formula  symmetry  theory  result  experimental value
Al₂Co  P-3m1  rVV10  mean atomic volume 13.7 Å3/atom  -
Li₂NiO₈W₂  P-1  LDA+U  highest spin magnetic moment among all atomic sites 1.730 μ_B  ordered moment = 1.8 μB (for Ni, at 1.5 K, by neutron diffraction, on a powder)
murdochite-type Mg₆MnO₈  -  PBE  mass density 3.610 g cm⁻³; average nearest-neighbor distance 2.029 angstrom; unit cell dimension a 8.457 angstrom; average Mg-site bond length (6 nearest neighbors) 2.120 angstrom  a = 8.38 Å (ordered defect NaCl superlattice, cubic)
Cd6S2Se3Te  P31m  Stillinger-Weber (force field)  Hill shear modulus 31.79 GPa; VRH Young's modulus 79.69 GPa; elastic stiffness constant C11 98.20 GPa; elastic stiffness constant C12 34.01 GPa; elastic stiffness constant C13 29.63 GPa; elastic stiffness constant C33 102.1 GPa  -